Simulation summary

PBEsol predicts that NiCo$_{2}$Si$_{2}$ (space group R3m) has a volume of 10.5 Å³ per atom.
vdW-DF2 gives Ba3Lu2Se6 (space group I4/mmm) (remark: doubtful: it includes the strain energy of another functional's geometry) a formation energy of -2.09 eV per atom.
PBEsol gives Y2BiO2 (space group I4/mmm) a volume of 19.7 Å³ per atom.
PET-OMat-S (machine-learned potential) predicts that L10 NiPd (space group P4/mmm) has a volume of 13.2 Å³ per atom.
r2SCAN predicts that Li3AuZn (space group C2/c) (on the lattice of Pd3AuZn) has a density of states within about 0.2 eV of the Fermi level of 0.315 states/eV per atom.
When CCl3F3Si (C2/m) is measured, the volume is 21.24 Å³/atom (diffraction). r2SCAN+D3(BJ) gives CCl3F3Si (space group C2/m) a volume of 20.7 Å³ per atom.
MACE-MPA-0 (machine-learned potential) gives W$_{2}$TaBC (space group Pmc2$_{1}$) a bulk modulus of 346 GPa.
r2SCAN predicts that Sn$_{4}$CdTe$_{5}$ (space group I4/mmm) has a computed band gap of 0.00 eV.
CHGNet 0.3.0 (machine-learned potential) predicts that VS (space group Pnma) (biaxial ε$_{∥}$ = -0.8%, (010) plane) has an energy relative to the unstrained cell of 1.300 meV/atom and a mean in-plane stress, positive in tension of -1.776 GPa.
r2SCAN predicts that SnCu$_{4}$Sr (space group F$\bar{4}$3m) has a bulk modulus of 87 GPa.
Measurements on unstrained GaFe3 (Fm-3m) find an ordered moment of 1.5 μB (for Fe, 298 K, site A). r2SCAN gives D019 GaFe$_{3}$ (space group P6$_{3}$/mmc) (biaxial ε$_{∥}$ = +3%, (0001) plane) a density of states within about 0.2 eV of the Fermi level of 0.594 states/eV per atom, a spin polarisation near the Fermi level of -24.21 % and a largest spin moment on one atom of 2.581 μB.
LDA gives K$_{2}$BrI (space group P4/mmm) a static dielectric constant of 5.6.
HSE06 predicts that La$_{2}$SeH$_{4}$ (space group R$\bar{3}$m) has a computed band gap of 2.86 eV.
PBEsol gives HfPt (space group Pmma) a computed band gap of 0.00 eV.
r2SCAN gives Cr$_{5}$Nb (space group Cmmm) a density of 7.888 g/cm³, a mean distance to the nearest neighbour of 2.435 Å, a lattice constant a of 4.145 Å, a lattice constant b of 12.30 Å, a lattice constant c of 2.914 Å and a mean distance from the Nb site to its 8 nearest neighbours of 2.570 Å.
rev-vdW-DF2 gives MoW$_{3}$S$_{8}$ (space group P$\bar{6}$m2) a volume of 18.0 Å³ per atom.
r2SCAN predicts that BeHg3S4 (space group P-43m) (+2.4% biaxial strain in the (001) plane) has a hole mass (harmonic mean over directions) of 0.890 m_e, an energy relative to the unstrained cell of 4.944 meV/atom and a mean in-plane stress, positive in tension of 1.460 GPa.
HSE06 predicts that InAl3As4 (space group I4/mmm) has a computed band gap of 0.00 eV.
MS-PBEl gives In2Ga3P4Sb (space group R3m) (remark: doubtful: the cell isn't fully relaxed) a volume of 24.6 Å³ per atom.
vdW-DF-cx gives NbAlO$_{4}$ (space group P2$_{1}$2$_{1}$2) a volume of 10.2 Å³ per atom.
PBEsol gives LuYC$_{3}$N$_{6}$ (space group R3) a volume of 15.5 Å³ per atom.
HSE06 gives Pb$_{3}$SnNa$_{4}$Br$_{12}$ (space group I4/m) a density of 4.001 g/cm³, a mean distance to the nearest neighbour of 3.036 Å, a lattice constant a of 11.31 Å, a lattice constant c of 11.61 Å and a mean distance from the Na site to its 8 nearest neighbours of 3.711 Å.
PBEsol gives tetragonal HfSrO$_{3}$ (space group I4/mcm) a mean electron effective mass of 0.62 electron masses.
LDA gives rhombohedral Se (space group R$\bar{3}$) (under 4.5 GPa) (remark: doubtful) a mean electron effective mass of 0.29 electron masses.